DFT results

Crystal; Space group; System; Method; Remark; Result; experimental value
CrCo; Pmma; (001) face, 12.9-Å-thick slab; GGA-PBEsol; -; γ_surf 3.40 J/m²; -
CsGdTe4; P4/nbm; -; HSE; -; "calculated widest DOS gap near the Fermi level EF 0.574 eV; calculated occupied-unoccupied gap 0.574 eV; largest atomic spin magnetic moment 7.100 Bohr magnetons"; -
NdNi2P2; I4/mmm; -; GGA-PBEsol; -; "lattice parameter a 3.865 Å; unit-cell edge length c 9.466 Å; calculated density 7.600 g/cm3; avg. NN distance rNN 2.408 Å; shortest interatomic distance d_min 2.265 Å"; a = 3.942, c = 9.461 Å
KRuTeO6; P312; neutral Ru self-interstitial, supercell size: 27 atoms; HSE; "not the ground state; doubtful"; calculated widest DOS gap near the Fermi level EF 1.107 eV; -
Nb10Mo; C2/m; (001) face, 18.5-Å-thick slab; r²SCAN+SOC; -; electronic density of states near the Fermi level (within about 0.2 eV) 1.244 states/eV per atom; -
RhNi2Te6; P-31m; (11-20) surface, 10.1 Å film; HSE; -; E_vac − EF 4.94 eV; -
In2Ga7BN10; P1; -; r²SCAN; -; "calculated density 6.277 g/cm3; avg. NN distance rNN 1.873 Å; lattice parameter a 5.506 Å; b-axis lattice constant 6.371 Å; unit-cell edge length c 7.175 Å; mean Ga–neighbor distance (4 nearest neighbors) 1.959 Å"; -
WMoRu5Ir; Amm2; -; GGA-PBEsol; -; atomic volume 13.9 Å3/atom; -
HfGe2; Cmcm; (100) face, 5.7-Å-thick slab; r²SCAN; doubtful: the cell's symmetry or starting geometry may have kept it from a lower structure; film thickness (nucleus to nucleus) 3.860 Å; -
Cd5Se2Te3; Imm2; (100) surface, 4.5 Å film; GGA-PBEsol; -; IP 5.51 eV; -
ZrZn3; P6_3/mmc; Sc substituting for Zr, on 1 of 6 sublattice sites; GGA-PBEsol; -; electronic density of states near the Fermi level (within about 0.4 eV) 0.402 states/eV per atom; -
In2SSe2; C2/m; -; HSE06+D3(BJ); doubtful; mh* (harmonic average over directions) 0.715 m_e; -